1. indium monotelluride, freestanding sheet, 180°-twisted bilayer, Te-on-In stacking: PBE+D3(BJ) calculated electronic band gap 0.99 eV
2. hexagonal bismuth scandate (space group P6₃/mmc): HSE06 calculated electronic band gap 2.06 eV
3. monoclinic ordered CoPdGe₀.₅Si₁.₅ (space group Pm): PW91 calculated electronic band gap 0.00 eV
4. platinum diselenide, freestanding sheet, parallel bilayer, Se-on-Se stacking: HSE06@PBE calculated electronic band gap 1.35 eV
5. hexagonal ordered W₀.₅Mo₀.₅S₂ (space group P6̄m2): PBE calculated electronic band gap 0.95 eV [experiment: W0.5Mo0.5S2 (alloy, P63/mmc): band gap 1.4 eV (photoluminescence at ambient conditions)]
6. monoclinic ordered Hf₀.₅Zr₀.₅Ta₀.₅Nb₀.₅S₄ (space group Pm), (2+2) SL: LDA calculated electronic band gap 0.00 eV
7. trigonal YLuO₃ (space group P3̄m1), (4+4) SL: HSE06@PBE calculated electronic band gap 5.88 eV
8. trigonal ordered Ga₀.₅Al₀.₅N (space group P3m1): HSE06@PBE calculated electronic band gap 4.22 eV
9. wurtzite aluminum nitride (space group P6₃mc): PBE calculated electronic band gap 4.18 eV [experiment: band gap 6.2 eV (wurtzite, 298 K)]
10. otavite (CdCO3) (space group R-3c): HSE06@PBE calculated electronic band gap 4.67 eV
11. trigonal LiInAu₂B₄C₄ (space group P3̄m1), (2+2) SL: rVV10 calculated electronic band gap 0.00 eV
12. cubic lead(II) chloride (space group Fm3̄m): GW (G0W0 from PBE) calculated electronic band gap 4.77 eV [experiment: PbCl2 (orthorhombic, Pnma): band gap 4.86 eV (5 K, from n=1 and n=2 excitons, assumed hydrogenic, exciton series)]
13. Mg2Zn2S2SeTe (space group Pm), 1 + 1 superlattice: HSE06@PBE calculated electronic band gap 1.82 eV
14. Al2InGaP2As2 (space group R3m), 1 + 1 superlattice: PBE0 (remark: doubtful: differences from other cells or methods may come from unequal k-meshes, smearings or other settings) calculated electronic band gap 2.32 eV
15. cobalt iodide, freestanding sheet, parallel bilayer, I-on-I stacking: HSE06 calculated electronic band gap 0.00 eV
16. wurtzite cadmium telluride (space group P6₃mc): HSE06@PBE calculated electronic band gap 1.29 eV [experiment: CdTe (P63mc): band gap 1.47 eV (film, UV-Vis absorption)]
17. AlGaAs2 (space group P3m1), 1 + 1 superlattice: r2SCAN calculated electronic band gap 1.16 eV
18. monoclinic ordered Sn₀.₂₅Ge₀.₂₅Si₀.₅O₂ (space group Pm), (2+2) SL: r2SCAN calculated electronic band gap 3.04 eV
19. tetragonal ordered ZnS₀.₅Te₀.₅ (space group P4̄m2): PBE+D3(BJ) calculated electronic band gap 0.90 eV [experiment: ZnS0.5Te0.5 (alloy): band gap 2.36 eV]
20. hexagonal ordered CoS₀.₅Se₀.₅ (space group P6̄m2): PBEsol calculated electronic band gap 0.00 eV
21. PtSSe, sheet, two layers, parallel, Se over S: HSE06 calculated electronic band gap 1.60 eV
22. magnesium dichloride, freestanding sheet, bilayer, 0° twist, Cl atop Mg: HSEsol calculated electronic band gap 7.19 eV
23. tetragonal ordered Ba₀.₅Sr₀.₅TiO₃ (space group P4/mmm), (1+1) SL: GLLB-SC calculated electronic band gap 3.81 eV [experiment: Ba0.5Sr0.5TiO3 (alloy, Pm-3m): optical gap 3.2 eV (film, spin-coated at 8000 rpm on Si(100), annealed 850 C, reflectance Tauc plot)]
24. trigonal ordered GaAl₀.₅In₀.₅NAs (space group P3m1), (1+1) SL: PBE calculated electronic band gap 0.00 eV